Computed values

When Cd3SeTe2 (C2/c, #15) is calculated with r2SCAN, the volume is 27 Å³/atom.

When SnMnGe (I4mm, #107) (parallel magnetic moments) is calculated with PBEsol, the volume is 17 Å³/atom.

When PtSnS2Te2 (Imm2, #44) (+2% [010] uniaxial strain) is calculated with PET-OMAD-S (machine-learned potential), the volume is 26 Å³/atom.

We ran r2SCAN on ordered Sc0.5In0.5BN2 (P4/mmm, #123) and found that its volume is 10 Å³/atom.

When BiO2 (C2/c) is calculated with PET-OMat-S (machine-learned potential), the volume is 15 Å³/atom. When it is measured, the volume is 13.98 Å³/atom (diffraction).

When nitrosyl chloride (NOCl) (Pnma, #62) (P = 4 GPa) is calculated with HSE06+D3, the volume is 15 Å³/atom.

When AlIn2N2As (P3m1, #156) ((0001) biaxial strain, ε = -2%) is calculated with PET-OMat-S (machine-learned potential), the volume is 18 Å³/atom.

When calcium orthogermanate (Ca2GeO4) (Ama2, #40) is calculated with rigid-ion Morse (force field), the volume is 14 Å³/atom. When Ca2GeO4 (Pnma) is measured, the volume is 14.46 Å³/atom (295 K, diffraction).

When PuRu (Pm-3m) (+0.8% uniaxial strain along [110]) is calculated with PBEsol (remark: doubtful), the volume is 18 Å³/atom. Measurements on unstrained PuRu (Pm-3m) find a volume of 19.03 Å³/atom (diffraction).

We ran MACE-MPA-0 (machine-learned potential) on Pt5Ni2 (I4/mmm) (+1% uniaxial strain along [110]) and found that its volume is 14 Å³/atom.

When OsPbF6 (R-3, #148) is calculated with SevenNet-l3i5 (machine-learned potential), the volume is 14 Å³/atom.

We ran BEEF-vdW on PdPt3Te8 (R-3m, #166) and found that its volume is 29 Å³/atom.

We ran HSE06+D3(BJ) on ZrTiSe4 (P2/m) (-1% biaxial strain in the (001) plane) and found that its volume is 22 Å³/atom. In the lab, unstrained ZrTiSe4 (P2/m) shows a volume of 23.13 Å³/atom (diffraction).

When Pb2S3 (C2/c) is calculated with PBEsol, the volume is 25 Å³/atom.

When InNiPd2 (P4/mmm, #123) is calculated with LDA, the volume is 14 Å³/atom.

When AlCuNiAg (Pmmm, #47) is calculated with LDA, the volume is 13 Å³/atom.

When Co6VGe6 (P6/mmm, #191) is calculated with PET-OMat-S (machine-learned potential), the volume is 13 Å³/atom.

When Sn4S2OSe3Te2 (Pm, #6) is calculated with rev-vdW-DF2, the volume is 25 Å³/atom.

When GdSH (P4/nmm, #129) (P = 2 GPa) is calculated with r2SCAN, the volume is 16 Å³/atom.

We ran r2SCAN on Al4CuAg (C2/m, #12) and found that its volume is 15 Å³/atom.

When CoNaC4O4 (I-4m2, #119) is calculated with r2SCAN, the volume is 15 Å³/atom. In the lab, CoNaC4O4 (Pbcm) shows a volume of 17.49 Å³/atom (diffraction).

When GeGaBiSe (P3m1, #156) is calculated with rev-vdW-DF2, the volume is 28 Å³/atom.

When C20H28Br2O4 (P21/c, #14) (P = 2 GPa) is calculated with r2SCAN+D3(BJ), the volume is 8 Å³/atom. Experiment gives C20H28Br2O4 (P21/c) at ambient pressure a volume of 9.72 Å³/atom (100 K, diffraction).

We ran PBEsol on Pb2La5O12 (C2/m, #12) and found that its volume is 16 Å³/atom.

When Ni3Pt4CoSi4 (Pm, #6) ((001) biaxial strain, ε = -3%) is calculated with PBEsol, the volume is 12 Å³/atom.

We ran HSE06+D3 on C12H14Cl2N2O8 (P-1, #2) and found that its volume is 10 Å³/atom. Measurements on it find a volume of 10.17 Å³/atom (120 K, diffraction).

We ran rev-vdW-DF2 on Y2CBrCl (Cm, #8) (R3m-type ordering) and found that its volume is 23 Å³/atom.

When MnScCsCl6 (P312, #149) is calculated with PET-OMat-S (machine-learned potential), the volume is 33 Å³/atom.

We ran PET-OMat-S (machine-learned potential) on NiNb2Sb (P21/m, #11) and found that its volume is 18 Å³/atom.

When ordered Si0.5Ge1.5N2O (P1, #1) ((001) biaxial strain, ε = +1.5%) is calculated with PBEsol, the volume is 14 Å³/atom.

When AuLi3I4 (Amm2, #38) is calculated with HSE06, the volume is 33 Å³/atom.

When Ni6MnZr (P4/mmm, #123) is calculated with PBEsol, the volume is 12 Å³/atom.